Simulation summary

Ta<sub>3</sub>Ru<sub>5</sub>B<sub>2</sub> (space group P4/mbm), (311)-oriented surface
functional: r²SCAN
work function: 4.5 eV

Ti5As3 (space group Pnma), (011) surface
functional: r²SCAN
work function: 4.0 eV

Ba<sub>2</sub>MoN<sub>3</sub> (space group Cmce), (010)-oriented surface
functional: r²SCAN
work function: 2.3 eV

LaY<sub>2</sub>Ge<sub>4</sub> (space group Immm), (110)-oriented surface
functional: r²SCAN
work function: 3.6 eV

C49 TiGe<sub>2</sub>, (041)-oriented surface
functional: r²SCAN
work function: 4.7 eV

YNiIn<sub>2</sub> (space group Cmcm), (041)-oriented surface, treated as non-magnetic
functional: r²SCAN
work function: 3.8 eV

Y<sub>4</sub>PtSe<sub>3</sub> (space group Cmcm), (010)-oriented surface
functional: r2SCAN+rVV10
work function: 2.8 eV

Ti<sub>5</sub>Al<sub>2</sub>Sn (space group I4/mmm), (112)-oriented surface
functional: r²SCAN
work function: 4.1 eV

Sr2Te (space group R-3m), (10-17) surface
functional: r2SCAN+rVV10
work function: 2.8 eV

La<sub>5</sub>Pb<sub>2</sub>Sn<sub>2</sub> (space group Cmce), (100)-oriented surface
functional: r2SCAN+rVV10
work function: 4.2 eV

NbPt<sub>2</sub> (space group Immm), (110)-oriented surface
functional: r²SCAN
work function: 4.9 eV

Zr<sub>54</sub>Os<sub>17</sub> (space group Immm), (010)-oriented surface
functional: r²SCAN
work function: 3.8 eV

Sc<sub>2</sub>Fe<sub>3</sub>Al (space group P6<sub>3</sub>/mmc), (0001)-oriented surface
functional: r²SCAN
work function: 3.4 eV

La<sub>4</sub>Zn<sub>2</sub>N (space group C2/m), (20-1)-oriented surface
functional: r²SCAN
work function: 2.8 eV

Sr<sub>2</sub>FeIrO<sub>6</sub> (space group P-1), (1-10)-oriented surface
functional: r²SCAN
work function: 5.0 eV

ZrVW (space group Imma), (031)-oriented surface
functional: r²SCAN
work function: 3.6 eV

Hf<sub>2</sub>Rh<sub>3</sub>Cd (space group P4/mmm), (103)-oriented surface
functional: r²SCAN
work function: 4.3 eV

fcc Sc, (110)-oriented surface
functional: r²SCAN
work function: 3.3 eV
lab value: Sc (P63/mmc): work function = 3.5 eV

CuIrO4 (space group Cmmm), (130) surface
functional: r²SCAN
work function: 6.8 eV

Ti<sub>5</sub>Si<sub>4</sub> (space group Pnma), (120)-oriented surface
functional: r²SCAN
work function: 4.0 eV

LaAg2Bi2 (space group Cmcm), (101) surface
functional: r2SCAN+rVV10
work function: 3.8 eV

Co4MnS8 (space group C2/m), (11-1) surface
functional: r²SCAN
work function: 5.6 eV

Nb<sub>2</sub>O<sub>3</sub> (space group C2/c), (310)-oriented surface
functional: r²SCAN
work function: 3.8 eV

YSi<sub>3</sub> (space group I4/mmm), (001)-oriented surface
functional: r²SCAN
work function: 2.7 eV

MoTe (space group P6<sub>3</sub>/m), (21-30)-oriented surface
functional: r2SCAN+rVV10
work function: 5.1 eV

La<sub>6</sub>Ir<sub>2</sub>Pt (space group P-31m), (0001)-oriented surface
functional: r²SCAN
work function: 3.1 eV

beta-DyAl<sub>3</sub>, (0001)-oriented surface
functional: r²SCAN
work function: 4.0 eV

Pd4SnSb (space group Pnma), (111) surface
functional: r²SCAN
work function: 4.6 eV

LaAl<sub>12</sub> (space group I4/mmm), (310)-oriented surface
functional: r²SCAN
work function: 4.1 eV

CaNi<sub>2</sub>Zn<sub>3</sub> (space group P6/mmm), (20-21)-oriented surface, treated as non-magnetic
functional: r²SCAN
work function: 4.0 eV

AuCu3-type YSn<sub>3</sub> (space group Pm-3m), (211)-oriented surface
functional: r²SCAN
work function: 3.9 eV

CrAl<sub>7</sub> (space group Fm-3m), (110)-oriented surface
functional: r²SCAN
work function: 4.1 eV